- SnGe₃Se₃Te [Amm2], +1% biaxial strain in the (100) plane: HSE calculated minimum direct band gap 0.663 eV, median optical transition energy 2.262 eV, E(ε) − E(0) 1.275 meV per atom, average of the two in-plane principal stresses (tension taken as positive) 0.897 GPa
- CaLu₃Se₄ [Cmmm]: GGA-PBEsol Debye temperature from elastic wave velocities 264.9 K
- Zr2C [Pnma]: GAM N(E) within ~0.4 eV of E_F 0.638 states/eV per atom
- C₅H₅Br₂N [Pca2₁]: r2SCAN+D3(BJ) a-axis length 14.21 Å, b lattice parameter 4.508 Å, c-axis length 10.60 Å, theoretical density 2.338 g/cm³, average nearest-neighbor distance ⟨d_NN⟩ 1.237 Å, minimum first-shell distance around N 1.058 Å; vs experiment: a = 14.256, b = 4.606, c = 10.758 Å (293 K, diffraction, on the paper's own axes)
- SrCuO2 [Cmcm], +1% uniaxial strain along [010]: HISS cell volume per atom 13.8 Å³ per atom
- Co3AgCu4 [Cm]: r²SCAN a-axis length 17.32 Å, b lattice parameter 2.553 Å, c-axis length 4.512 Å, theoretical density 9.229 g/cm³, average nearest-neighbor distance ⟨d_NN⟩ 2.450 Å, conventional-cell β 103.6 °
- Y₃Ni₃Sn [Cmcm]: HSE N(E) within ~0.4 eV of E_F 0.521 states/eV per atom
- Ba₂CuCl₆ [I4/mmm]: SevenNet-0 (machine-learned potential) heat of formation -1.91 eV/atom
- ScNbRuIn [P4mm], -0.8% uniaxial strain along [100]: r²SCAN c-axis length 7.894 Å, theoretical density 7.880 g/cm³, average nearest-neighbor distance ⟨d_NN⟩ 2.797 Å, minimum first-shell distance around Nb 2.680 Å, distance from niobium to the furthest atom in its first coordination sphere 2.680 Å, mean transverse strain ε_trans 0.233 %
- Fe4Pt3Mn [Pmmm]: v2-sregTM total magnetic moment per atom 2.05 Bohr magnetons per atom
- ZrAgAl [Imma]: EAM (force field) cell volume per atom 18.6 Å³ per atom
- Sn₂Zn₅S₇ [R3m]: PET-OMAD-S (machine-learned potential) heat of formation -0.63 eV/atom